DFT results

When the (11$\bar{2}$0) HgGe$_2$S$_2$ surface in R$\bar{3}$m, no. 166 (3.6 Å film) is calculated with DFT (PBEsol), the electron affinity is 4.67 eV.
When a (100) film of Tl$_2$HSBr (about 12 Å thick (on the ordered crystal's own axes), with Cs for the outermost Tl) is calculated with mTASK, the electron affinity is 0.54 eV.
When the (11$\bar{2}$0) RbMgSbBr$_6$ surface in P312, no. 149 (10.6 Å film) is calculated with r2SCAN meta-GGA, the electron affinity is 3.84 eV.
When the (110) surface of pyrite-type MgTe2 in Pa-3 (5.0 Å film) is calculated with r2SCAN meta-GGA, the electron affinity is 3.92 eV.
When a sheet of Hf3S2SeTe3 in R3 (1 layer) is calculated with r2SCAN meta-GGA, the electron affinity is 4.65 eV.
We ran HSEsol on the (11-20) surface of CuPt-ordered Ga2PAs in R3m (3.9 Å film) and found that its electron affinity is 3.48 eV.
We ran BLYP on the (0 0 1) CsAlTe$_2$ surface in C2/c, no. 15 (11.9 Å film) and found that its electron affinity is 1.98 eV.
When a sheet of rhombohedral indium(II) selenide (1 layer) is calculated with rev-vdW-DF2, the electron affinity is 4.69 eV. Measurements on InSe (layered, R3m) find an electron affinity of 4.45 eV (few layers).
When a sheet of 2H-tungsten(IV) telluride (4 layers) is calculated with PBE0@PBE, the electron affinity is 3.19 eV.
When the (1 0 0) RbCaSb surface in P4/nmm, no. 129 (8.0 Å film) is calculated with DFT-LDA, the electron affinity is 2.40 eV.
When the (11-20) surface of SrBi2O6 in P-31m (5.6 Å film) is calculated with HSE06@PBE, the electron affinity is 5.95 eV.
When the (1 1 0) Fr$_4$HfTe$_4$ surface in I$\bar{4}$2m, no. 121 (21.9 Å film) is calculated with DFT (PBEsol), the electron affinity is 1.97 eV.
We ran r2SCAN+D4 on a (0001) slab of Cs2ThI6 in No. 164 (20.5 Å thick) and found that its electron affinity is 2.63 eV.
When the (1 1 0) surface plane of AlNbO$_4$ (aluminum orthoniobate) in I4$_1$md, no. 109 (9.1 Å film) is calculated with vdW-DF2, the electron affinity is 5.51 eV.
When a sheet of Pt5Se9Te in Cm (2 layers) is calculated with r2SCAN+rVV10+SOC (remark: doubtful), the electron affinity is 4.79 eV.
When the (11$\bar{2}$0) surface plane of Pb$_2$O$_3$ (dilead trioxide) in R$\bar{3}$, no. 148 (5.8 Å film) is calculated with DFT-LDA, the electron affinity is 4.93 eV.
When the (1 0 0) In$_3$Ga$_2$As$_5$ surface in C2, no. 5 (14.0 Å film) is calculated with DFT (PBEsol), the electron affinity is 3.71 eV.
We ran r2SCAN meta-GGA on the (11-20) surface of CdZn2STe2 in P3m1 (4.2 Å film) and found that its electron affinity is 3.11 eV.
When the (0 0 1) Y$_2$LuScO$_6$ surface in P2$_1$/c, no. 14 (8.6 Å film) is calculated with HSE06 hybrid DFT, the electron affinity is 2.13 eV.
When the (0 1 0) FrZnI$_3$ surface in Cmc2$_1$, no. 36 (7.4 Å film) is calculated with HSE06 hybrid DFT, the electron affinity is 2.23 eV.
When the (11$\bar{2}$0) BaGeOsO$_6$ surface in P312, no. 149 (5.2 Å film) is calculated with r2SCAN meta-GGA, the electron affinity is 3.78 eV.
We ran rev-vdW-DF2 on a sheet of PbSnTe$_2$ in Amm2, no. 38 (2 layers) (remark: doubtful) and found that its electron affinity is 3.54 eV.
When a neutral gallium vacancy defect (Vac$_{Ga}$) (next to 1 Ga, 2 S and 1 Se) in a sheet of Ga$_2$SeS (32-atom cell) is calculated with HSE06 hybrid DFT (remark: doubtful), the electron affinity is 5.93 eV.
We ran DFT (PBEsol) on the (1 0 0) RbLiCl$_2$ surface in P4/nmm, no. 129 (4.7 Å film) and found that its electron affinity is 1.55 eV.